First-principles data

* NaMoTl2F6 (Fm-3m): PET-OMat-S (machine-learned potential) average volume per atom 17 A^3/atom [observed: volume 16.17 Å³/atom (diffraction)]
* TiGeSi (Imm2): GGA-PBEsol theoretical electronic band gap 0.0 eV
* ScAlWO6 (P-31c, #163): GGA-PBEsol lowest Γ-point phonon frequency excluding acoustic modes (imaginary reported as negative) 46.27 cm⁻¹, ⟨ε_∞⟩ 5.395, n_∞ (orientational average) 2.323, birefringence Δn (n_e − n_o) -0.240
* ScGaAlN3 (Imm2, #44), uniaxial strain ∥ [010]: -0.75%: HSE theoretical electronic band gap 3.0 eV
* GaPOSeS2 (P1): GGA-PBEsol average electron effective mass 0.85 m_e
* Ca2Cu2SbAs (P-6m2, #187): DFT-LDA N(E) within ~0.2 eV of E_F 0.192 states/eV per atom
* BaSr2Mg (Fm-3m, #225): PET-OMat-S (machine-learned potential) enthalpy of formation 0.1 eV per atom
* AgIn (Amm2, #38): SevenNet-l3i5 (machine-learned potential) average volume per atom 23 A^3/atom
* In3Al2P2As3 (R3m, #160), -0.5% biaxial strain parallel to (0001): B3LYP average volume per atom 26 A^3/atom
* RhPb2 (I4/mcm, #140): GGA-PBEsol theoretical electronic band gap 0.0 eV [observed: band gap 0 eV (C16, a metal, no gap)]
* Al2Ir (C2/m): OFR2 (remark: doubtful: it includes the strain energy of another functional's geometry) enthalpy of formation -0.6 eV per atom
* Y2CuGa (Fm-3m, #225): GGA-PBEsol bulk modulus 75 GPa
* AlInWO6 (P312, #149), +2% biaxial (10-10) strain at constant perpendicular cell length: BEEF-vdW strain energy per atom 11.87 meV per atom, average in-plane stress (tensile positive) 8.785 GPa
* NbCoNiAl (F-43m, #216), uniaxial strain ∥ [111]: +1%: optB88-vdW net magnetic moment μ 0.2 Bohr magnetons per atom
* ZrPtPdZn (I-4m2, #119): GGA-PBEsol (remark: without LO-TO splitting) highest Γ-point phonon frequency 220 cm⁻¹
* CaMg2N2 (P-3m1, #164), -2.25% uniaxial deformation along [0001], cell otherwise fixed: DD-RSH-CAM theoretical electronic band gap 3.7 eV [observed: unstrained CaMg2N2 (P-3m1): band gap 3.25 eV (powder, optical reflectance)]
* Zn6S2TeSe3 (P1), -1.5% uniaxial strain along [001]: GGA-PBEsol average volume per atom 22 A^3/atom
* LiLaAg2P2 (P-3m1, #164): GGA-PBEsol (remark: doubtful: the gap is so narrow that the bands may be crossed or inverted) theoretical direct gap E_g,dir 0.786 eV
* CsPbInCl6 (P312): AM05 (remark: doubtful) harmonic mean of the directional hole effective masses 7.788 m_e
* Mg2Sc2Ag3 (R-3m, #166), using the Mg2Sc2Pt3 cell parameters: r²SCAN 300 K lattice-scattering resistivity in the basal plane 28.92 uOhm cm, ρ_ph(300 K) along c 23.53 uOhm cm, dimensionless electron–phonon coupling λ_el-ph 0.284, electron MFP at 300 K 7.814 nm
* AlInSi2O7 (C2, #5): SCAN harmonic mean of the directional hole effective masses 2.305 m_e
* In3Ga3SSe5 (Cm), +1.5% biaxial strain in the (001) plane: r²SCAN+D3(BJ) longest S bond length in the first coordination shell 2.402 Å, lattice strain perpendicular to the (001) planes -0.625 %
* γ-MgH2, input symmetry: Pca21, No. 29: HSE06+BSE E_B of the lowest-lying direct exciton 0.456 eV, BSE refractive index at 589 nm 2.130 [observed: MgH2 (P42/mnm): refractive index 1.96 (at 589 nm, greatest principal value)]
* MgPd2Cu (Fm-3m): HISS+SOC average volume per atom 14 A^3/atom